Simulation summary

Compound & Space group & System & measured & Functional & Remark & Result \\
\hline
cadmium monosulfide (CdS) & R3m & (11$\bar{2}$0) face, 6.2 Å thick film & bulk CdS (P63mc): band gap = 2.42 eV & DFT (PBEsol) & - & calculated lowest direct bandgap 1.976 eV \\
NbIr & - & (001) film, about 10 Å thick & - & DFT (r2SCAN) & doubtful & workfunction 3.99 eV \\
Pb2SnBr6 & R-3m & Ga substituting for Sn, 1 in 4 & - & r²SCAN+rVV10 & - & calculated largest energy gap near the Fermi level 1.126 eV; calculated HOMO-LUMO gap 0.313 eV \\
Ni$_2$FeMn$_3$ (110) surface & P4/mmm & 6.0 Å thick film & - & PBEsol+DMFT & - & calculated band-gap energy 0.00 eV \\